SrAlF6 (Fm-3m) by r²SCAN -> mean spins with what they induce (F) 0.17 μB
NiAsO<sub>2</sub> (R-3m) by r2SCAN+U -> interband ε2 (3 eV) 4.1, interband ε2 (5 eV) 5.2
narsarsukite (Na<sub>2</sub>TiSi<sub>4</sub>O<sub>11</sub>) by r²SCAN -> volume 12.5 Å³ per atom [experiment: volume = 12.70 Å³/atom (diffraction)]
C<sub>18</sub>H<sub>11</sub>F<sub>5</sub> (P-1) by r2SCAN+rVV10 -> formation energy -0.26 eV per atom
Pu2C3-type La<sub>2</sub>C<sub>3</sub> by r²SCAN -> density 6.04 g/cm³ [experiment: density = 6.079 g/cm³ (X-ray density)]
Mg<sub>5</sub>TaPt<sub>6</sub> (Cmmm) by r²SCAN -> calculated band gap with spin-orbit coupling 0.00 eV
LiMnSnS<sub>4</sub> (Imma) by r2SCAN+SOC -> magnetic anisotropy constant 0.48 MJ/m³, magnetic anisotropy energy 0.43 meV per magnetic atom
Gd3BiRh4O14 (R-3m) by r²SCAN -> formation energy -1.98 eV per atom